Computed values

crystal  symmetry  case  experiment  method  calculated band gap [eV]
SnSi₅Ge₆  Pm, No. 6  [010], [100] shear strain component = +1.8%  -  HSE  0.82
2H-GaP  -  under uniaxial strain of +2.4% in the [11-20] direction, other dimensions fixed  GaP (P63mc): band gap 2.19 eV (nanostructure, film, 10 K, photoluminescence excitation)  GW (G₀W₀@PBEsol)  1.71
forsterite (Mg₂SiO₄)  -  uniaxially strained by -1.6% along [100]  unstrained Mg2SiO4 (forsterite, Pnma): band gap 8.7 eV (300 K, normal-incidence specular reflectance)  GGA-PBEsol  4.72
wurtzite BP  -  -  BP (phase not stated): band gap 2.1 eV (approximate value)  PBE0  2.49
WMoS4  Pmma  -  WMoS4 (alloy, P63/mmc): band gap 1.4 eV (photoluminescence at ambient conditions)  HSE  1.35
GaAl₅As₆  Pmm2, No. 25  uniaxially strained by -1% along [010]  -  PBE0@PBE  2.70
NaBH₈O₇  P-1, No. 2  (001)-plane biaxial strain: -1%  -  vdW-DF-C09  3.90
LiRhAl₂  Fm-3m, No. 225  with the lattice vectors of LiRhGa₂  -  r²SCAN  0.00
Pb2ZrTiO6  P4/mmm  on the lattice of Ba2ZrTiO6  -  GGA-PBEsol  2.19
Bi₄PO₄Cl  C2/m, No. 12  (001)-plane biaxial strain: -2%  -  HSE06@PBE  0.88
Sr₂ZrTiO₆  P4/mmm, No. 123  -  -  HSE  3.92
Ruddlesden-Popper Sr₂MoO₄  -  (100)-plane biaxial strain: -0.8%  unstrained Sr2MoO4 (I4/mmm): band gap 0 eV (a metal, no gap)  GGA-PBEsol  0.00
SrLaCuO4  I4mm  +3% biaxial strain in the (001) plane  -  GGA-PBEsol  0.00
FeCo3PtNi3  P4mm  +2% uniaxial strain along [001]  -  r²SCAN  0.00
Lu2InGaO6  P-6m2  -  -  HSE06@PBE  3.95
GeSiO4  Cmmm  at 6 GPa  -  GGA-PBE  2.89
CsNbWO₆  Imma, No. 74  +4.5% biaxial strain in (100), no Poisson relaxation  unstrained CsNbWO6 (alloy, Fd-3m): band gap 3.5 eV (diffuse reflectance)  r²SCANh  3.62
Zn₂ZrGeO₆  R3, No. 146  -  -  GGA-PBEsol  3.13
TiW₃Al₂C₂  P3m1, No. 156  -  -  GGA-PBEsol  0.00
GaInPSb  R3m, No. 160  uniaxially strained by +1.6% along [0001]  -  LAK  0.31
La₂RuTiO₆  Fm-3m, No. 225  P = 10 GPa  -  PBE0  1.71
LaGaAs₂  P3m1, No. 156  P = 4 GPa  -  LDA  0.00
TiTaGe4  F222  -0.5% biaxial strain in the (100) plane  -  GGA-PBE  0.00
TlCu₇O₄  C2/m, No. 12  -  -  HSE  1.58
cotunnite (PbCl2)  Pnma  -  band gap 4.88 eV (orthorhombic, 298 K)  PBE0@PBE  5.51
MgMnC₂O₆  R-3, No. 148  -  -  HSE03  5.08
LaYH₆O₆  P-6, No. 174  -  -  HSE06@PBE  5.50
Na₅Sb₅P₆H₂  Cm, No. 8  [100], [010] shear strain component = +4.5%  -  GGA-PBE  0.42
NaCa₂LaTi₄O₁₂  P-42m, No. 111  (100)-plane biaxial strain: +0.8%  -  HSE06+D3(BJ)-ATM  3.32
SnMoTe4  P21/m  at 3 GPa  -  PBE+D3(BJ)  0.00
ScCu₂InO₄  P312, No. 149  -  -  PW91  1.31
wurtzite AlN  P6₃mc, No. 186  -  band gap 6.2 eV (wurtzite, 298 K)  r²SCANh  5.53